[PET-MAD-S 1.6 (machine-learned potential)] SrPbCl4 [R-3m]: shear modulus (Hill average) = 13.64 GPa, Young's modulus (Hill average) = 36.84 GPa, elastic constant C11 = 58.31 GPa, elastic constant C12 = 29.77 GPa, elastic constant C13 = 34.96 GPa, elastic constant C33 = 52.67 GPa
[PET-OMat-S (machine-learned potential)] rock-salt SnSe [Fm-3m], -1.2% biaxial strain in the (110) plane: energy relative to the unstrained cell = 1.964 meV/atom, mean in-plane stress, positive in tension = -0.985 GPa
[SevenNet-l3i5 (machine-learned potential)] In4AsSb3 [P-4m2]: formation energy = -0.1 eV per atom
[r²SCAN] La2LuAlO6 [P-6m2]: density = 6.421 g/cm³, mean distance to the nearest neighbour = 2.095 Å, lattice constant a = 3.781 Å, lattice constant c = 12.02 Å, mean distance from the Lu site to its 5 nearest neighbours = 2.179 Å
[Vashishta (force field)] 4H-SiC [P63mc], +3% biaxial strain in the (0001) plane: volume = 11 Å³ per atom; vs experimental value: unstrained SiC (R3m): volume = 10.36 Å³/atom (diffraction)
[revPBE] Fe3Au [Pm-3m]: density of states within about 0.2 eV of the Fermi level = 1.079 states/eV per atom, spin polarisation near the Fermi level = -71.86 %, largest spin moment on one atom = 2.730 μB
[GGA-PBE] alpha-Si3N4, +1.5% shear strain between [11-20] and [0001]: energy relative to the unstrained cell = 0.936 meV/atom, shear stress = 1.871 GPa
[GGA-PBEsol] K2Na2OI2 [I4/mmm], +2.4% biaxial strain in the (001) plane: strain normal to the (001) plane = -1.247 %
[GGA-PBEsol] KYZr2O6 [P4/mmm], on the lattice of KLaZr2O6 (remark: doubtful): hole mass (harmonic mean over directions) = 1.317 m_e
[r²SCAN0] NiPS3 [C2/m], -0.75% biaxial strain in the (001) plane: magnetic moment = 0.0 μB per atom
[r²SCAN] Cd2GaTaBi4 [Pmm2] (remark: doubtful): shear modulus (Hill average) = 7.67 GPa, Young's modulus (Hill average) = 21.61 GPa, Poisson's ratio (Hill average) = 0.409, longitudinal speed of sound in a polycrystal = 2.543 km/s, transverse speed of sound in a polycrystal = 0.995 km/s, elastic Debye temperature = 102.5 K
[PET-OMAD-S (machine-learned potential)] LiZnP [F-43m], +2% biaxial strain in the (001) plane, other dimensions held: energy relative to the unstrained cell = 5.912 meV/atom, mean in-plane stress, positive in tension = 3.023 GPa
[GGA-PBE] AuIn2Sb2 [P-3m1] (remark: doubtful: the cell's symmetry or starting geometry may have kept it from a lower structure): lattice constant a = 3.412 Å, lattice constant c = 25.56 Å
[PBE+D3(BJ)] ordered Mg0.5Zn0.5O [Pmma], -2% biaxial strain in the (100) plane: energy relative to the unstrained cell = 7.815 meV/atom, mean in-plane stress, positive in tension = -5.607 GPa
[rigid-ion Morse (force field)] rutile GeO2 [P42/mnm], +1.5% uniaxial strain along [110] (remark: without LO-TO splitting): highest zone-center phonon = 963 cm⁻¹; vs experimental value: unstrained GeO2 (rutile, P42/mnm): highest zone-centre phonon = 870 cm⁻¹ (B2g Raman)
[rev-vdW-DF2] GaB7N8 [Imm2]: computed band gap = 1.1 eV
[GGA-PBEsol] Hf3V2 [P3m1], on the lattice of Hf3Ta2: density of states within about 0.2 eV of the Fermi level = 1.488 states/eV per atom, spin polarisation near the Fermi level = 16.76 %, largest spin moment on one atom = 0.985 μB
[GGA-PBE] HfZrNbN3 [Imm2]: density of states within about 0.2 eV of the Fermi level = 0.314 states/eV per atom
[EAM (force field)] CoAgCu2 [Cmmm] (remark: without LO-TO splitting): highest zone-center phonon = 255 cm⁻¹
[GGA-PBE] TiSi3C4 [P3m1] (remark: doubtful: it includes the strain energy of another functional's geometry): formation energy = -0.2 eV per atom
[GGA-PBEsol] RuPdGe [P4/nmm]: magnetic moment = 0.0 μB per atom
[LAK] PbHg4S5 [Imm2], +2% biaxial strain in the (100) plane, other dimensions held: computed smallest direct gap = 1.131 eV
[GGA-PBEsol] Cs4HgNi3F12 [R-3m]: formation energy = -2.1 eV per atom
[GGA-PBEsol] ordered AlAs0.5Sb0.5 [R3m], -2% uniaxial strain along [11-20]: energy relative to the unstrained cell = 2.984 meV/atom, uniaxial stress, positive in tension = -1.828 GPa
[r²SCAN] ordered TiTe0.25S0.75 [P-6m2], +4.5% shear strain between [1-100] and [11-20]: density of states within about 0.2 eV of the Fermi level = 0.598 states/eV per atom, energy relative to the unstrained cell = 6.069 meV/atom, shear stress = 2.671 GPa
[GGA-PBEsol] Mn2FeCo [P4/mmm], +2% uniaxial strain along [001]: lattice constant a = 2.766 Å, lattice constant c = 5.705 Å, density = 8.549 g/cm³, mean distance to the nearest neighbour = 2.415 Å, shortest distance from Fe to its first shell of neighbours = 2.410 Å, longest distance from Fe to its first shell of neighbours = 2.410 Å
[PBEsol+D3(BJ)] Na2Pb2Cl3I3 [P-4m2], at 1 GPa: electron effective mass = 0.40 electron masses
[HSE06@PBE] MgCd2ZnTe4 [Cm], -0.5% uniaxial strain along [001]: computed band gap = 1.7 eV
[GGA-PBE] Cd2ZnS2Se [P3m1]: hole mass (harmonic mean over directions) = 0.320 m_e
[r²SCAN] Ti2CoCu [P4/mmm], -1% uniaxial strain along [100]: density of states within about 0.2 eV of the Fermi level = 1.079 states/eV per atom, mean Fermi velocity = 2.689 10⁵ m/s, energy relative to the unstrained cell = 0.667 meV/atom, uniaxial stress, positive in tension = -1.561 GPa
[PET-OMat-S (machine-learned potential)] InCrV2O8 [C2/m], -3% biaxial strain in the (001) plane: volume = 13 Å³ per atom
[GGA-PBEsol] rock salt SrSe [Fm-3m], +3% biaxial strain in the (001) plane: lowest optical phonon at the zone centre (negative if imaginary) = 107.8 cm⁻¹, mean electronic relative permittivity = 5.284, long-wavelength refractive index (mean over directions) = 2.299, birefringence (extraordinary less ordinary index) = 0.015; vs experimental value: unstrained SrSe (Fm-3m): electronic permittivity = 4.24, refractive index = 2.22 (at 589 nm)